First-principles data

According to EAM (force field), Ti2PdCu in Pmm2 has a bulk modulus B of 121 GPa.

According to r2SCAN, sodium bromide in Fm-3m (at the lattice parameters of AgBr) has a bulk modulus B of 33 GPa. Experimentally, unstrained NaBr (Fm-3m) has a bulk modulus of 19.5 GPa (ultrasonic).

At the PET-MAD-S 1.6 (machine-learned potential) level, As4 In5 P1 in I-4m2 shows a bulk modulus B of 57 GPa.

According to LDA, Al2 Cd1 in P-3m1 has a bulk modulus B of 77 GPa.

According to r2SCAN, AlN in Fm-3m has a bulk modulus B of 278 GPa. Measurements on it find a bulk modulus of 295 GPa (powder, diamond anvil cell equation of state).

At the PBEsol level, barium fluoride in P-62m shows a bulk modulus B of 69 GPa. As measured, BaF2 (Fm-3m) has a bulk modulus of 58.06 GPa (298 K, ultrasonic).

According to PET-MAD-S 1.6 (machine-learned potential), NbP in I41md has a bulk modulus B of 169 GPa. In the lab, NbP (I41md) shows a bulk modulus of 207 GPa (synchrotron XRD in a diamond anvil cell).

At the SevenNet-0 (machine-learned potential) level, S1 Te1 Zn2 in P3m1 shows a bulk modulus B of 51 GPa.